Simulation summary

With rMS-RPBEl, we obtain for Ba2AuAgAs2 (space group Amm2) a density of states N(E) averaged over approximately EF ± 0.4 eV of 0.094 states/eV per atom. With DFT-LDA, we obtain for SrO2 (space group Cmcm) a static dielectric constant κ of 6.5. In experiments on PtO2 (P-3m1), the band gap is 1.3 eV (film, optical). With LDA+U, we obtain for alpha-PtO2 (space group P-3m1) a computed energy gap of 1.21 eV. With GGA-PBEsol, we obtain for Ga3AlN3Sb (space group Cm) (same cell size and shape as In3AlN3Sb) a wavenumber of the lowest-lying optical phonon at the Brillouin zone centre (negative if imaginary) of -79.13 cm^-1. Calculations on Ru2Si (space group Fm-3m) with optB88-vdW yield a wavenumber of the lowest-lying optical phonon at the Brillouin zone centre (negative if imaginary) of 185.6 cm^-1. Calculations on AlIrF6 (space group R-3) with mBEEF (remark: doubtful) yield a harmonic mean of the directional hole effective masses of 7.678 m₀. Calculations on CaYAuAg (space group F-43m) with TPSS yield an E_f of -0.52 eV per atom. Calculations on WRu2Ni (space group P4/mmm) (+1% uniaxial deformation along [001]) with optB86b-vdW yield a density of states N(E) averaged over approximately EF ± 0.2 eV of 0.639 states/eV per atom, an average vF of 4.369 10⁵ m/s, an energy difference ΔE with respect to the unstrained lattice of 0.949 meV per atom and a uniaxial stress (+ tensile, − compressive) of 2.408 GPa. With GGA-PBEsol, we obtain for Ba3STe2 (space group I4/mmm) an E_f of -1.86 eV per atom. Calculations on Ag5Sn (space group P-62m) (+2% (0001) biaxial strain, out-of-plane dimension fixed) with HSE yield a computed energy gap of 0.00 eV. With evGW@r²SCAN, we obtain for LiMgP (space group R-3m) a computed minimum direct energy gap of 3.493 eV. Calculations on CsNO3 (space group R32) with vdW-DF-cx (remark: without LO-TO splitting) yield a maximum zone-center phonon frequency (no LO-TO splitting) of 1331 cm^-1.